First-principles data

[GGA-PBEsol] defect pyrochlore TlNbO3: mean atomic volume = 15 A^3/atom
[r²SCAN] Ni3Rh in Pm-3m: net magnetization = 0.9 μ_B/atom
[r2SCAN+U] Cu1 Mn1 O4 P1 in Cmcm: net magnetization = 0.0 μ_B/atom
[r2SCAN+rVV10] pyrite-type CdSe2 in Pa-3: compression modulus = 61 GPa
[r²SCAN] C9 Ge1 In1 Mg4 Mo6 Ta6(001) surface in Cm: hydrogen adsorption energy calculated with the r²SCAN functional = -0.27 eV, E_ads of OH (r2SCAN) = -1.92 eV, r2SCAN adsorption energy of H relative to that of OH = 1.65 eV
[the study of adsorption in HSE06+D4 (starting from r2SCAN's structures)] Hf5NbSi10As2 in P21/m, (100) surface: HSE06+D4 adsorption energy of hydrogen = -0.38 eV, OH adsorption energy (HSE06+D4) = 0.08 eV, E_ads(H) − E_ads(OH) (HSE06+D4) = -0.46 eV
[r²SCAN] Mn2Sb in F-43m: mean atomic volume = 19 A^3/atom; vs experiment: Mn2Sb (P4/nmm): volume = 18.17 Å³/atom (diffraction)
[HSE] O1 Sr1 in P6_3/mmc: computed electronic band gap = 4.9 eV; vs experiment: O1 Sr1 (NaCl type, Fm-3m): band gap = 6.0 eV (approximate)
[r²SCAN] La1 Na1 O6 Ti2 in C2/m: net magnetization = 0.0 μ_B/atom
[G0W0 with the Bethe-Salpeter equation (from r2SCAN)] O8 Si3 Sr2 in P2_1/c: computed optical band gap (G0W0-BSE) = 6.80 eV, lowest direct exciton energy (G0W0+BSE) = 6.80 eV, computed excitonic binding energy entering the optical bandgap = 0.85 eV
[r2SCAN+rVV10] RbHf2TaN4 in P-6m2: compression modulus = 183 GPa
[r²SCAN] As2 Cd3 In3 P1 Se3 in P3m1: mean atomic volume = 28 A^3/atom
[r2SCAN+U] CuMg11Ni12O24 in P-1: site magnetic moment (max.) = 1.70 Bohr magnetons, volume magnetization μ_0M = 0.00 T, energy of the lowest non-ferromagnetic order relative to the ferromagnetic state = -95 meV per magnetic atom
[r²SCAN] Si3C3H4 in Imm2: r2SCAN high-frequency relative permittivity = 3.76
[r²SCAN] Sn4 Y5 in P6_3/mcm: computed electronic band gap = 0.0 eV
[r2SCAN+rVV10] Ca2 Mg1 Sn3 Te6(01-11) surface in P-3m1: surface energy = 0.5 J/m2